Compound  Space group  System  Functional  Remark  Calculated E_g [eV]  lab value
CuAu-type NbIr  -  -2.4% biaxial strain in the (100) plane  HSE06  -  0.0  unstrained NbIr (phase not stated): band gap = 0 eV (a metal, no gap)
Cu2CdSnSeTe3  Cm  -3% uniaxial strain along [100]  HSE06  -  0.5  -
orthorhombic Si2CN4  Aea2, no. 41  -1% uniaxial strain along [010]  DD-RSH-CAM  -  7.4  -
rhombohedral V3Mo2  R-3m, no. 166  -  LAK  -  0.0  -
rhombohedral NaClF6  R-3, no. 148  -  r2SCAN  -  3.1  -
cubic MoCo4Pt  F-43m, no. 216  -  LDA  -  0.0  -
tetragonal Ir3Ni  P4/mmm, no. 123  on the lattice of Pt3Ni  WC  -  0.0  -
monoclinic Rb4NaLiB2P4  Cm, no. 8  on the lattice of K4NaLiB2P4  DD-RSH-CAM  -  3.1  -
hexagonal Ni3In  P63/mmc, no. 194  at 16 GPa  HSE06  -  0.0  Ni3In (P63/mmc) at ambient pressure: band gap = 0 eV (a metal, no gap)
S  C2/c  +0.75% biaxial strain in the (100) plane  TPSSh  -  3.0  unstrained S (native sulfur, Fddd): band gap = 2.6 eV (approximate)
cubic hafnium(IV) oxide  Fm-3m, no. 225  -  HSE12  -  5.9  HfO2 (phase not stated): band gap = 5.78 eV
monoclinic CrIrZn4  C2/m, no. 12  -  PBEsol  not the ground state  0.0  -
Si3C2Ge  C222  at 9 GPa  r2SCAN  -  0.0  -
tetragonal ZrWGe  P4/nmm, no. 129  -  HSE12  -  0.0  -
monoclinic CuCd2ScTe4  C2, no. 5  -  B3PW91  -  2.6  -
hexagonal Co6BGe2  P-62m, no. 189  -  vdW-DF-cx  -  0.0  -